At the LAK level, ordered Hf0.25Ti0.75O2 (space group Pmmm) (remark: doubtful) shows an electron effective mass m* of 0.94 mₑ.
According to SevenNet-l3i5 (machine-learned potential), SrLa2Cu2O6 (strontium lanthanum copper oxide) (space group I4/mmm) (under uniaxial strain of -2% in the [100] direction) has a volume of 13.5 Å³ per atom.
In the lab, Ge2N2O (Cmc21) shows a volume of 13.68 Å³/atom (diffraction). According to PET-OMat-S (machine-learned potential), Ge2N2O (space group Cmc2_1) has a volume of 14.3 Å³ per atom.
At the r2SCAN+D3(BJ) level, ordered AlTe0.5Se0.5 (space group P6_3mc) shows an orientationally averaged effective hole mass (harmonic average) of 0.435 mₑ, a shear modulus (VRH average) of 16.62 GPa, an aggregate Young's modulus Y (VRH) of 41.50 GPa, an elastic constant C11 of 87.01 GPa and an elastic constant C12 of 22.83 GPa.
According to PBE, CO4Sn (space group I-4) has an electron effective mass m* of 0.60 mₑ.
At the PET-OMat-S (machine-learned potential) level, ordered Ga0.5Al0.5As0.5Sb0.5 (space group R3m) shows a shear modulus (VRH average) of 30.95 GPa, an aggregate Young's modulus Y (VRH) of 77.47 GPa, an elastic constant C11 of 95.40 GPa, an elastic constant C12 of 30.08 GPa, an elastic constant C13 of 27.16 GPa and an elastic constant C33 of 108.8 GPa.
In experiments on unstrained CuAl0.5Ga0.5O2 (alloy, R-3m), the band gap is 2.84 eV (optical absorption). According to GW (G0W0@PBE), Cu2GaAlO4 (space group P-3m1) (+2.4% biaxial strain in the (0001) plane, other dimensions held) (remark: doubtful: the k-points may have missed a band edge, or a crossing of bands) has a calculated E_g of 2.39 eV.
According to PBEsol, ordered AlP0.25As0.75 (space group P-43m) (under uniaxial strain of -2% in the [001] direction) has a lowest zone-center optical phonon frequency (negative if imaginary) of 92.27 1/cm.